Computed values

According to PBEsol+DMFT, CuF3 in C2/m has a theoretical band gap of 4.3 eV.

At the HISS+SOC level, Ag2GeSiS4 in Fmm2 shows a theoretical band gap of 2.5 eV.

At the LMBJ level, Mg$_{2}$ZnO$_{3}$ in P$\bar{6}$m2, no. 187 shows a theoretical band gap of 4.1 eV.

According to QSGW, AlB2N3 in I-4m2 (at 12 GPa) has a theoretical band gap of 5.4 eV.

According to HSE06, cubic cadmium(II) sulfide in F$\bar{4}$3m, no. 216 (-1% biaxial strain in the (110) plane) has a theoretical band gap of 1.9 eV. In experiments on unstrained CdS (sphalerite, F-43m), the band gap is 2.42 eV (298 K).

According to HSE06, Mg3PtZn2 in P4/mmm (on the lattice of Mg3PtAu2) has a theoretical band gap of 0.0 eV.

According to HSE06, ordered W$_{0.375}$Mo$_{0.625}$ in P4mm, no. 99 has a theoretical band gap of 0.0 eV.

According to PBEsol0, NaGdSe$_{2}$ in R$\bar{3}$m, no. 166 has a theoretical band gap of 2.9 eV.

At the HISS level, NaBaAgVSe4 in I-4 (remark: doubtful) shows a theoretical band gap of 0.4 eV.

At the HSE06 level, Sr$_{3}$PbSe$_{4}$ in P4/mmm, no. 123 (+1% biaxial strain in the (001) plane) shows a theoretical band gap of 1.8 eV.

According to r2SCAN+rVV10, TiAl3 in Fmmm has a theoretical band gap of 0.0 eV. When TiAl3 (phase not stated) is measured, the band gap is 0 eV (metallic, no gap).

According to PBEsol, Au3NbSe2Te2 in Cmm2 (on the lattice of Ag3NbSe2Te2) has a theoretical band gap of 0.6 eV.

According to r2SCANh, InScGe$_{2}$O$_{7}$ in C2, no. 5 has a theoretical band gap of 4.5 eV.

At the WC level, Ta4Nb2C3 in P3m1 shows a theoretical band gap of 0.0 eV.

At the r2SCAN level, In$_{3}$As$_{2}$ in P$\bar{3}$m1, no. 164 shows a theoretical band gap of 0.0 eV.

At the RS-DDH level, trirutile-type magnesium ditantalate (-3% biaxial strain in the (001) plane) shows a theoretical band gap of 5.1 eV. Measurements on MgTa2O6 (P42/mnm) find an optical gap of 4.28 eV (at an unstated temperature, from the absorption edge in transmission, on a single crystal).

At the HSE06 level, CrB-type yttrium monosilicide in Cmcm, no. 63 (+3% biaxial strain in the (100) plane, other dimensions held) shows a theoretical band gap of 0.0 eV. Measurements on unstrained YSi (Cmcm) find a band gap of 0 eV (metallic, no gap).

At the HSE12+SOC level, B1 indium mononitride (+4.5% shear strain between [110] and [001]) shows a theoretical band gap of 1.3 eV. As measured, unstrained InN (phase not stated) has a band gap of 0.7 eV (approximate, revised value).

At the DSH level, Y2Si2S7 in C2/m shows a theoretical band gap of 3.0 eV.

According to r2SCAN, Ga$_{2}$AlN$_{2}$As in Cm, no. 8 (on the lattice of Ga2AlN2P) has a theoretical band gap of 0.0 eV.

According to evGW0@r2SCAN, ordered Cs$_{0.2}$Rb$_{0.2}$Li$_{0.6}$Br in Cm, no. 8 has a theoretical band gap of 7.1 eV.

According to DD-RSH-CAM, titanite-type CaGe$_{2}$O$_{5}$ in C2/c, no. 15 has a theoretical band gap of 6.5 eV.

According to r2SCAN, Ti$_{3}$ReAu$_{2}$ in P4/mmm, no. 123 has a theoretical band gap of 0.0 eV.

At the PBEsol level, TlIn4Cl2Br3 in C2/m shows a theoretical band gap of 1.0 eV.